Calculated properties

According to EAM (force field), rhombohedral ZrTi3Fe2Al6 intermetallic (R3m) (remark: doubtful: it relaxed to a cell whose proportions differ from the given one's by over 8%) has a Voigt–Reuss–Hill shear modulus of 37.48 GPa, a VRH-averaged elastic modulus E of 100.6 GPa, a maximum phonon frequency at Γ (simulation cell) of 442.0 cm-1, a Zr2FeAl3–Ti2FeAl3 mixing energy (R-3m endmembers as reference) of -10.97 meV atom⁻¹, a νH of 0.343 and a longitudinal wave speed cL in a polycrystal of 6.005 km s⁻¹.
According to DFT (LDA), NiAs-type magnesium selenide (P6_3/mmc) has a Voigt–Reuss–Hill shear modulus of 37.40 GPa, a VRH-averaged elastic modulus E of 95.10 GPa, a C11 of 120.5 GPa, a C12 of 51.82 GPa and a C13 of 32.18 GPa.
At the DFT (LDA) level, B1 rubidium chloride shows a Voigt–Reuss–Hill shear modulus of 9.76 GPa, a VRH-averaged elastic modulus E of 25.49 GPa, a C11 of 53.75 GPa, a C12 of 5.97 GPa, a C44 of 4.81 GPa and a νH of 0.306. Measurements on it find a shear modulus of 7.64 GPa (rock salt, 300 K, Hill average of single-crystal elastic constants, ultrasonic pulse), a Young's modulus of 19.73 GPa (NaCl structure, polycrystal, 298 K, Voigt-Reuss-Hill average of single-crystal constants, from single-crystal elastic constants), a C11 of 36.4 GPa (295 K), a C12 of 6.3 GPa (rocksalt), a C44 of 4.7 GPa (295 K) and a Poisson's ratio of 0.3 (polycrystal, 298 K).
At the PET-MAD-S 1.6 (machine-learned potential) level, orthorhombic Au2Cs4PSb (Amm2) shows a Voigt–Reuss–Hill shear modulus of 6.19 GPa, a VRH-averaged elastic modulus E of 16.52 GPa, a νH of 0.334, a longitudinal wave speed cL in a polycrystal of 2.073 km s⁻¹, an isotropic aggregate VS of 1.034 km s⁻¹ and a Debye temperature from elastic constants of 102.2 K.
At the PET-MAD-S 1.6 (machine-learned potential) level, trigonal sodium indium hafnium fluoride NaInHfF6 (P312) shows a Voigt–Reuss–Hill shear modulus of 8.86 GPa, a VRH-averaged elastic modulus E of 23.80 GPa, a C11 of 43.08 GPa, a C12 of 29.46 GPa, a C13 of 13.63 GPa and a C33 of 35.09 GPa.
At the Stillinger-Weber (force field) level, rhombohedral Cd5Se4Te4Zn3 (R3m) shows a Voigt–Reuss–Hill shear modulus of 23.05 GPa, a VRH-averaged elastic modulus E of 60.08 GPa, a C11 of 83.05 GPa, a C12 of 35.62 GPa, a C13 of 32.97 GPa and a C33 of 88.07 GPa.
At the DFT-PBEsol level, cubic NbIrCu4 intermetallic (F-43m) shows a Voigt–Reuss–Hill shear modulus of 98.79 GPa, a VRH-averaged elastic modulus E of 259.0 GPa, a C11 of 378.1 GPa, a C12 of 153.4 GPa, a C44 of 90.64 GPa and a mean ρ0 × λ over crystal directions of 41.90 10⁻¹⁶ Ω m².
At the PET-OMAD-S (machine-learned potential) level, rock-salt CsBr (Fm-3m) shows a Voigt–Reuss–Hill shear modulus of 5.51 GPa, a VRH-averaged elastic modulus E of 14.35 GPa, an energy per atom referenced to the CsCl-type structure of -6.53 meV atom⁻¹, a νH of 0.302, a longitudinal wave speed cL in a polycrystal of 2.259 km s⁻¹ and an isotropic aggregate VS of 1.204 km s⁻¹. Measurements on CsBr (CsCl structure, Pm-3m) find a longitudinal speed of sound of 2.464 km/s (polycrystal, derived from elastic constants and density, VRH average). Measurements on CsBr (CsCl type, Pm-3m) find a transverse speed of sound of 1.408 km/s (single crystal, 298 K, Hill average of single-crystal constants, ultrasonic pulse). Measurements on CsBr (Pm-3m) find a shear modulus of 8.8 GPa. Measurements on CsBr (cubic, Pm-3m) find a Young's modulus of 23 GPa (293 K, polycrystalline average calculated from single-crystal elastic data) and a Poisson's ratio of 0.26 (polycrystal, 293 K).
At the PET-OMAD-S (machine-learned potential) level, triclinic AgBaBrI5 (P1) shows a Voigt–Reuss–Hill shear modulus of 4.15 GPa, a VRH-averaged elastic modulus E of 10.63 GPa, a νH of 0.281, a longitudinal wave speed cL in a polycrystal of 1.719 km s⁻¹, an isotropic aggregate VS of 0.949 km s⁻¹ and a Debye temperature from elastic constants of 89.72 K.
At the MACE-MPA-0+D3(BJ) (machine-learned potential) level, tetragonal CdKO4P (I-4) shows a Voigt–Reuss–Hill shear modulus of 7.89 GPa, a VRH-averaged elastic modulus E of 22.40 GPa, a C11 of 75.65 GPa, a C12 of 34.53 GPa, a C13 of 37.90 GPa and a C33 of 51.54 GPa.
According to GFN1-xTB (tight binding), orthorhombic ordered Ge0.5Si4.5C (Pmm2) has a Voigt–Reuss–Hill shear modulus of 58.57 GPa, a VRH-averaged elastic modulus E of 150.3 GPa, a νH of 0.283, a calculated Vickers hardness (empirical relation) of 8.844 GPa and a longitudinal wave speed cL in a polycrystal of 8.476 km s⁻¹.
At the PET-MAD-S 1.6 (machine-learned potential) level, tetragonal ordered Si1.5Ge0.5C (I-4m2) shows a Voigt–Reuss–Hill shear modulus of 96.58 GPa, a VRH-averaged elastic modulus E of 242.0 GPa, a C11 of 272.1 GPa, a C12 of 97.65 GPa, a C13 of 109.2 GPa and a C33 of 295.2 GPa.
At the PET-MAD-S 1.6 (machine-learned potential) level, monoclinic tantalum aluminum silicide Ta3Al2Si4 (C2) shows a Voigt–Reuss–Hill shear modulus of 111.0 GPa, a VRH-averaged elastic modulus E of 268.1 GPa, a νH of 0.207, a longitudinal wave speed cL in a polycrystal of 5.842 km s⁻¹, an isotropic aggregate VS of 3.550 km s⁻¹ and a Debye temperature from elastic constants of 475.1 K.
At the MACE-MPA-0 (machine-learned potential) level, triclinic AlAs4GaIn4P2 (P1) shows a Voigt–Reuss–Hill shear modulus of 27.13 GPa, a VRH-averaged elastic modulus E of 70.79 GPa, a maximum phonon frequency at Γ (simulation cell) of 354.9 cm-1, a Ga5AlP2As4–In5AlP2As4 mixing energy (R3 endmembers as reference) of 9.376 meV atom⁻¹, a νH of 0.305 and a calculated Vickers hardness (empirical relation) of 4.097 GPa.
According to PET-OMat-S (machine-learned potential), orthorhombic ordered MgAl1.5In1.5 (C222) has a Voigt–Reuss–Hill shear modulus of 10.60 GPa, a VRH-averaged elastic modulus E of 29.77 GPa, a maximum phonon frequency at Γ (simulation cell) of 230.7 cm-1, a νH of 0.404, a longitudinal wave speed cL in a polycrystal of 3.775 km s⁻¹ and an isotropic aggregate VS of 1.514 km s⁻¹.
According to SevenNet-l3i5 (machine-learned potential), monoclinic Ge6PbSi2Sn7 (Pm) has a Voigt–Reuss–Hill shear modulus of 15.15 GPa, a VRH-averaged elastic modulus E of 41.34 GPa, a maximum phonon frequency at Γ (simulation cell) of 330.1 cm-1, a Sn7Ge6Si3–Sn7Ge6Pb3 mixing energy (Pm endmembers as reference) of 18.38 meV atom⁻¹, a νH of 0.364 and a longitudinal wave speed cL in a polycrystal of 3.614 km s⁻¹.